DFT results

compound & space group & system & functional & remark & result & experiment \\
\hline
Rb2PdTeSe & Imm2 & - & GGA-PBEsol & without LO-TO splitting & highest optical phonon frequency at Γ 217 cm⁻¹ & - \\
niobium metal (Nb) & Fddd, orthorhombic & -0.75% (010) biaxial strain & GFN1-xTB (tight binding) & doubtful: it relaxed to a cell whose proportions differ from the given one's by over 8% & softest optical mode frequency at q = 0 (negative if unstable) 57.06 cm⁻¹ & - \\
AuInI$_2$ & C2/m, monoclinic & -1% uniaxial strain parallel to [100] & B1WC & - & calculated minimum direct energy gap 1.854 eV & - \\
Rb2ZrCl2I4 & C2/m & +1.5% biaxial strain in the (001) plane, other dimensions held & PET-OMAD-S (machine-learned potential) & - & strain-induced change in total energy 1.425 meV/atom; average of the two in-plane principal stresses (tension taken as positive) 0.384 GPa & - \\
Al$_4$N$_3$P & P-43m, cubic & 12 GPa & GGA-PBEsol & - & softest optical mode frequency at q = 0 (negative if unstable) 232.8 cm⁻¹; orientation-averaged phonon thermal conductivity at 300 K 79.60 W/m·K; κ$_l$,avg (300 K, no isotope scattering) 79.63 W/m·K & - \\
MgZnO2 & Pmmn & +1.5% biaxial strain in the (100) plane, other dimensions held & B1WC & - & calculated band gap E$_g$ 3.73 eV & Mg0.5Zn0.5O (alloy): band gap 4.5 eV (film, metastable solid solution) \\
Mg2OsRuO8 & P2 & - & PBEsol+DMFT & - & calculated band gap E$_g$ 0.00 eV & - \\
InGa3N4 & Amm2 & +2% biaxial strain in the (001) plane & HSE06 & - & calculated band gap E$_g$ 1.92 eV & In0.25Ga0.75N (alloy, wurtzite, P63mc): band gap 2.71 eV (film, spectroscopic ellipsometry) \\
ordered Hf$_{0.5}$Zr$_{0.5}$N & R-3m, rhombohedral & - & GGA-PBEsol & - & in-plane ρλ product 6.994 10⁻¹⁶ Ω m²; ρλ product along [001] 7.974 10⁻¹⁶ Ω m²; energy per atom referenced to the P63/mmc structure 25.92 meV/atom & - \\
AuCu3-type Tl$_3$Y & - & - & PET-OMAD-S (machine-learned potential) & - & bulk elastic modulus 54 GPa & - \\
MgCdPt2In2 & P-4m2 & +2% biaxial strain in the (001) plane, other dimensions held & HSE06 & - & calculated band gap E$_g$ 0.00 eV & - \\
ZnMg$_2$O$_3$ & I4/mmm, tetragonal & +1.6% uniaxial strain parallel to [001] & TM & - & calculated minimum direct energy gap 3.347 eV & - \\